Simulation summary

Calculations on Fe6CoNi (space group P-6m2) with r²SCAN yield an average volume per atom of 11.7 Å³ per atom.

Calculations on chalcopyrite lithium indium selenide with r²SCAN yield an average volume per atom of 26.3 Å³ per atom.

With r²SCAN, we obtain for LaY5Bi6 (space group C2/m) (-0.8% strain applied along the [100] axis) an average volume per atom of 32.4 Å³ per atom.

With r²SCAN, we obtain for RaBi2O6 (space group P-31m) an average volume per atom of 18.2 Å³ per atom.

With r²SCAN, we obtain for bismuth monotelluride (space group Fm-3m) ((001)-plane biaxial strain: -1.5%) an average volume per atom of 33.0 Å³ per atom. Experiment gives unstrained BiTe (Fm-3m) a volume of 33.85 Å³/atom (diffraction).

Calculations on ordered SbTeSe0.75S0.25 (space group P1) (-2% strain applied along the [010] axis) with GGA-PBEsol yield an average volume per atom of 28.5 Å³ per atom.

With HSE12, we obtain for Mn2Fe5Zn (space group I4/mmm) (remark: doubtful: it relaxed to a cell whose proportions differ from the given one's by over 8%) an average volume per atom of 14.3 Å³ per atom.

With GGA-PBEsol, we obtain for Pd6NiAl2 (space group Fmmm) an average volume per atom of 13.8 Å³ per atom.

With GGA-PBEsol, we obtain for MgZn2Se3 (space group P-3m1) an average volume per atom of 19.0 Å³ per atom.

With PET-MAD-S 1.6+D3(BJ) (machine-learned potential), we obtain for C22H4F8O2 (space group P-1) (at p = 2 GPa) an average volume per atom of 9.6 Å³ per atom. Experiment gives C22H4F8O2 (P-1) at ambient pressure a volume of 11.08 Å³/atom (296 K, diffraction).

Calculations on CuNiO2 (space group C2/m) (parallel spin alignment) with SOGGA yield an average volume per atom of 9.2 Å³ per atom.

With MEAM (force field), we obtain for rhodium metal (space group Fm-3m) (+1.2% strain applied along the [111] axis) an average volume per atom of 13.8 Å³ per atom. When unstrained Rh (Fm-3m) is measured, the volume is 13.75 Å³/atom (diffraction).

Calculations on Mg3ErTe4 (space group Cmmm) with PET-OMat-S (machine-learned potential) yield an average volume per atom of 27.8 Å³ per atom.

Calculations on PrMo2Si2C (space group P4/mmm) ((001)-plane biaxial strain: -2.25%) with vdW-DF3-opt1 yield an average volume per atom of 15.5 Å³ per atom. Experimentally, unstrained PrMo2Si2C (P4/mmm) has a volume of 16.01 Å³/atom (295 K, diffraction).

With r²SCAN, we obtain for Si2CN4 (space group Aea2) (+0.5% strain applied along the [010] axis) an average volume per atom of 13.2 Å³ per atom.

Calculations on AgCdSbS4 (space group C2) (ordered, space group C2) with r²SCAN yield an average volume per atom of 25.7 Å³ per atom.

With GGA-PBEsol, we obtain for pentavanadium octasulfide (space group C2/m) an average volume per atom of 15.6 Å³ per atom.

Calculations on CCrMo (space group P3m1) with r²SCAN yield an average volume per atom of 11.2 Å³ per atom.

With r²SCAN, we obtain for Cu7Ag (space group Fm-3m) an average volume per atom of 12.2 Å³ per atom.

With LDA, we obtain for KAlSiO4 (space group I-4) ((001)-plane biaxial strain: -1.5%) an average volume per atom of 14.5 Å³ per atom. Measurements on unstrained KAlSiO4 (P63) find a volume of 14.32 Å³/atom (diffraction).

With GGA-PBEsol, we obtain for AuCuAs2O2Se2 (space group P-4m2) an average volume per atom of 15.2 Å³ per atom.

Calculations on C4H5BrClN3 (space group P-1) (at p = 1.5 GPa) with HSE06+D3(BJ) yield an average volume per atom of 10.9 Å³ per atom. Experimentally, C4H5BrClN3 (P-1) at ambient pressure has a volume of 11.97 Å³/atom (158 K, diffraction).

With r²SCAN+D3(BJ), we obtain for XeC2O4F2 (space group C2/m) (at p = 0.5 GPa) an average volume per atom of 16.4 Å³ per atom.

Calculations on Ir3PdNi4 (space group Pmm2) with PET-OMat-S (machine-learned potential) yield an average volume per atom of 12.9 Å³ per atom.